CuCl₂ (No. 123) | GFN1-xTB (tight binding) | volume 23 Å³ per atom [lab value: CuCl2 (C2/m): volume = 21.92 Å³/atom (diffraction)]
CdZn4O5 (I-4m2) | DFT-PBEsol | volume 13 Å³ per atom
double perovskite MoCaBa₂O₆ | SCAN | volume 15 Å³ per atom [lab value: volume = 14.71 Å³/atom (diffraction)]
Ta3Hf2N5 (Amm2) | DFT-PBEsol | volume 11 Å³ per atom
NaCl-type InP | PET-MAD-S 1.6 (machine-learned potential) | volume 21 Å³ per atom [lab value: InP (F-43m): volume = 25.41 Å³/atom (diffraction)]
NiCo₂Si₆ (No. 12), Immm order | GFN1-xTB (tight binding) | volume 14 Å³ per atom
CuSbS₂ (No. 160) | MACE-MPA-0 (machine-learned potential) | volume 23 Å³ per atom [lab value: CuSbS2 (Pnma): volume = 20.69 Å³/atom (diffraction)]
TiZrHf₂N₄ (No. 8), -1.6% biaxial strain in the (001) plane | PET-OMat-S (machine-learned potential) | volume 11 Å³ per atom